r2SCAN+rVV10 gives orthorhombic CaB2C6 (Cmmm) a density of 2.17 g/cm³, an energy above competing phases of 33 meV/atom, a cohesive energy of 7.00 eV/atom and a states at Fermi level of 0.00 per eV per atom.
r2SCAN+rVV10 predicts that Hf3Sn (P63/mmc) has a volume of 21.2 Å³ per atom.
r2SCAN+rVV10 gives a (111) slab of tetragonal CaAg2Bi2 (P4/nmm) (remark: perhaps lowered by a distortion) a surface energy of 0.56 J/m².
HSE06 predicts that monoclinic LaCO (C2/m) has a theoretical band gap of 4.34 eV.
r2SCAN+rVV10, without spin-orbit coupling, over all directions predicts that orthorhombic Cs2Zn3SnP4 (Ibam) has a mean electron effective mass of 0.27 electron masses.
r2SCAN gives the (011) surface of PrAsO (Imm2) (remark: on the O side of (011), N next to Pr, H to O) an energy of NH3's fragments side by side in r2SCAN of -0.15 eV.
r2SCAN+rVV10 gives monoclinic tantalum ditelluride (C2/m) a volume of 26.8 Å³ per atom. Experiment gives TaTe2 (C2/m) a volume of 26.32 Å³/atom (diffraction).
r2SCAN+rVV10 gives tetragonal cadmium silicon phosphide (P-4m2) a shear modulus of 39 GPa and a Young's modulus of 101 GPa.